DFT results

compound & space group & system & method & remark & incompressibility [GPa] & lab value \\
\hline
hexagonal LuPo (lutetium polonide) & P6$_{3}$/mmc & - & PET-MAD-S 1.6 (machine-learned potential) & - & 50 & - \\
hexagonal Mg$_{3}$Y$_{3}$Au$_{2}$Cu & P$\bar{6}$2m & - & PET-OMat-S (machine-learned potential) & - & 63 & - \\
orthorhombic HfTi$_{2}$B$_{4}$ & Immm & - & HSE06 hybrid DFT & - & 240 & - \\
triclinic NaCuI$_{6}$ & P$\bar{1}$ & in the NaAuI$_{6}$ lattice & HSE06 hybrid DFT & - & 4 & - \\
tetragonal NbPt$_{2}$Ni & I4/mmm & - & HISS & - & 284 & - \\
orthorhombic TaSi$_{3}$C$_{4}$ & Amm2 & - & MACE-MPA-0 (machine-learned potential) & - & 181 & - \\
Cu3Au-type MnPt$_{3}$ & - & - & r2SCAN meta-GGA & - & 229 & - \\
rhombohedral BiTl$_{2}$FeO$_{6}$ & R3 & - & HSE06 hybrid DFT & not the ground state & 150 & - \\
rhombohedral FeCoPt$_{5}$ & R3m & - & EAM (force field) & - & 249 & - \\
Ga2TeSe & P3m1 & - & HSE06+D3 & - & 23 & - \\
Z-phase NbCrN & - & - & DFT (PBEsol) & - & 307 & - \\
trigonal MgHgBeS$_{3}$ & P3m1 & - & DFT (PBEsol) & - & 65 & - \\
Y3Pd3Al2Cd & Amm2 & - & PET-OMat-S (machine-learned potential) & - & 88 & - \\
rhombohedral In$_{5}$PAs$_{4}$ & R$\bar{3}$m & - & PET-OMAD-S (machine-learned potential) & - & 68 & - \\
TaNbIr10 & C2/m & - & HSE06 hybrid DFT & - & 363 & - \\
orthorhombic Mn$_{4}$GaSn & Cmmm & - & SevenNet-l3i5 (machine-learned potential) & doubtful: it relaxed to a cell whose proportions differ from the given one's by over 8% & 106 & - \\
tetragonal CuAl$_{3}$As$_{2}$Se$_{2}$ & P$\bar{4}$m2 & - & PET-OMat-S (machine-learned potential) & - & 65 & - \\
monoclinic Li$_{2}$Pb$_{2}$Se$_{3}$ & C2/m & - & r2SCAN meta-GGA & - & 23 & - \\
tetragonal Ni$_{5}$Pd & P4/mmm & - & r2SCAN meta-GGA & - & 210 & - \\
orthorhombic BaEr$_{2}$MnO$_{5}$ & Immm & - & rigid-ion Morse (force field) & - & 121 & - \\
trigonal In$_{3}$Ga$_{3}$N$_{2}$As$_{4}$ & P3m1 & - & DFT (PBEsol) & - & 78 & - \\
orthorhombic TiHf$_{2}$TaO$_{8}$ & C222 & - & MACE-MPA-0 (machine-learned potential) & not the ground state & 156 & - \\
orthorhombic Mn$_{3}$Ga$_{2}$Si & Cmmm & - & r2SCAN meta-GGA & - & 128 & - \\
TaNbIr & Fmmm & - & SevenNet-l3i5 (machine-learned potential) & - & 212 & - \\
orthorhombic Ca$_{2}$TiSe$_{4}$ & Cmmm & - & DFT (PBEsol) & - & 41 & - \\
triclinic Y$_{4}$Sc$_{3}$GaO$_{12}$ & P$\bar{1}$ & - & MACE-MPA-0 (machine-learned potential) & - & 164 & - \\
cubic CaB$_{6}$ (calcium hexaboride) & Pm$\bar{3}$m & - & DFT (PBEsol) & - & 153 & bulk modulus 170 GPa (powder, synchrotron XRD in a diamond anvil cell at room temperature) \\
monoclinic AgInSn & C2/m & - & DFT (PBEsol) & - & 59 & - \\
Mg4Ta2Pd3Pt3 & P4/mmm & - & HSE12s & - & 141 & - \\
HgMoO4 & I41/a & - & rVV10 & - & 93 & - \\
cubic NbNi$_{7}$ & Fm$\bar{3}$m & - & DFT (PBEsol) & - & 227 & - \\
C15 CaNi$_{2}$ & Fd$\bar{3}$m & - & DFT (PBEsol) & - & 105 & - \\